Computed values

crystal	space group	system	method	remark	result	measured
rhombohedral TlCoF6	No. 148	-	HSE06	-	largest spin moment on one atom 3.320 μB	-
YCrF6	R-3	-4.5% biaxial strain in the (0001) plane, other dimensions held	r2SCAN+rVV10	-	largest spin moment on one atom 2.548 μB; energy relative to the unstrained cell -11.24 meV/atom; mean in-plane stress, positive in tension 0.955 GPa	-
rhombohedral NaIrF6	No. 166	-	r²SCAN	-	largest spin moment on one atom 1.055 μB	-
trigonal Cd3Mn3Se4Te2	No. 156	lattice fixed to that of Mg3Mn3Se4Te2	r2SCAN+rVV10	-	largest spin moment on one atom 4.490 μB	-
trigonal CaMgVI6	No. 149	+1% (0001) biaxial strain	r2SCANh	-	largest spin moment on one atom 2.679 μB	-
monoclinic CoSr2I6	No. 12	-	PBEsol+SOC	-	largest spin moment on one atom 2.312 μB; largest orbital moment on one atom, in size 0.241 μB	-
double perovskite LiLa2RuO6	-	-	BLYP	not the ground state	largest spin moment on one atom 1.773 μB	ordered moment 2.2 μB (for Ru, give or take 0.2, by neutron diffraction)
Ag2CoSnS4	I-42m	-	r2SCAN+rVV10	-	largest spin moment on one atom 2.433 μB	-
CsOsF6	R-3m	-	vdW-DF-C09	-	largest spin moment on one atom 2.012 μB	-
rhombohedral MnPtF6	No. 148	ε_[11-20] = +1%, uniaxial	HISS	-	largest spin moment on one atom 4.473 μB	-
rhombohedral NiSnF6	No. 148	ε_[0001] = -3%, uniaxial	r²SCAN	-	largest spin moment on one atom 1.772 μB; energy relative to the unstrained cell 2.211 meV/atom; uniaxial stress, positive in tension -1.750 GPa	-
rhombohedral SrCoF6	No. 166	ε_[1-100] = +0.75%, uniaxial	r²SCAN	-	largest spin moment on one atom 3.471 μB; energy relative to the unstrained cell 0.133 meV/atom; uniaxial stress, positive in tension 0.434 GPa	-
tetragonal SrFe2S4	No. 87	lattice fixed to that of BaFe2S4	GGA-PBEsol	-	largest spin moment on one atom 2.211 μB	-
triclinic MnSnF6	No. 2	-	HSE06	not the ground state	largest spin moment on one atom 4.482 μB	-
cubic LaFeF6	No. 225	(110) biaxial strain, ε_∥ = +1.6%, ε_⊥ = 0	GGA-PBEsol	-	largest spin moment on one atom 4.072 μB; energy relative to the unstrained cell 5.272 meV/atom; mean in-plane stress, positive in tension 2.648 GPa	-
monoclinic VSeBr	No. 11	under 4 GPa pressure	LDA	doubtful: it relaxed to a cell whose proportions differ from the given one's by over 8%	largest spin moment on one atom 0.000 μB	-
triclinic Hg2MnZnS2Se2	No. 1	-	OFR2	-	largest spin moment on one atom 4.258 μB	-
rhombohedral OsAlCl6	No. 166	-	MVS	not the ground state	largest spin moment on one atom 0.830 μB	-
rhombohedral NiSnO3	No. 161	-	r²SCAN	not the ground state	largest spin moment on one atom 1.680 μB	-
beta-Cr2P2O7	-	-	LDA	not the ground state	largest spin moment on one atom 3.979 μB	-
hexagonal CsNdS2	No. 194	under 3 GPa pressure	GGA-PBEsol	-	largest spin moment on one atom 2.895 μB	-
rhombohedral LiRuBr6	No. 148	-	TASK	not the ground state	largest spin moment on one atom 2.039 μB	-
monoclinic Mg2Sc2MoWO8	No. 12	ε_[010] = +1.5%, uniaxial	vdW-DF2	not the ground state; doubtful: the run may have ended in a false, metastable or unconverged electronic or spin state	largest spin moment on one atom 0.000 μB	-
Er2O2S	P-3m1	-	GGA-PBEsol	-	largest spin moment on one atom 2.841 μB	-
rhombohedral MgVI4	No. 166	+3.6% strain along the [11-20] axis, no transverse cell relaxation	PBE0	-	largest spin moment on one atom 2.844 μB	-
trigonal LaMnSbO6	No. 149	-2% (10-10) biaxial strain	HSE06	-	largest spin moment on one atom 2.736 μB; energy relative to the unstrained cell 8.207 meV/atom; mean in-plane stress, positive in tension -5.063 GPa	-
orthorhombic Fr2Mn2BrCl5	No. 38	ε_[100] = +2.4%, uniaxial	RS-DDH	not the ground state	largest spin moment on one atom 4.586 μB	-
rhombohedral KLu2FeO6	No. 148	-	r²SCAN	-	largest spin moment on one atom 2.516 μB	-
tetragonal La2Mn2O3Te2	No. 139	-0.8% (100) biaxial strain	TPSS	-	largest spin moment on one atom 4.138 μB	-
Ni4SnSiO8	F-43m	at 4 GPa	GGA-PBEsol	-	largest spin moment on one atom 1.554 μB	-
monoclinic V3GaO8	No. 8	ε_[010] = -2.4%, uniaxial	HSE06	-	largest spin moment on one atom 0.782 μB; energy relative to the unstrained cell 5.381 meV/atom; uniaxial stress, positive in tension -6.020 GPa	-
rhombohedral FeCN2	No. 166	lattice fixed to that of MnCN2	r²SCAN	-	largest spin moment on one atom 3.567 μB	-